Computed values

WC run on CsAlSe2 (Fd-3m) (remark: doubtful) finished: directional harmonic mean hole mass ⟨1/mh*⟩⁻¹ = 0.790 m_e
r²SCAN run on Cd₂HgTe₃ (I-4m2, tetragonal) finished: elastic tensor component C33 = 50.97 GPa, elastic tensor component C44 = 19.88 GPa, ν (Hill average) = 0.344, polycrystalline P-wave velocity = 3.054 km s⁻¹, polycrystalline shear wave velocity = 1.490 km s⁻¹, elastic-constant Debye temperature TD = 151.8 K
GGA-PBE run on TlBiTe₂ (R-3m, rhombohedral) finished: bulk elastic modulus = 28 GPa
PBE+D3(BJ) run on Sn4Se3S5 (Cm), +1.5% biaxial strain in the (001) plane finished: calculated bandgap = 0.74 eV [observed: unstrained SnS1.25Se0.75 (alloy, P-3m1): optical gap = 1.71 eV (300 K, piezoreflectance)]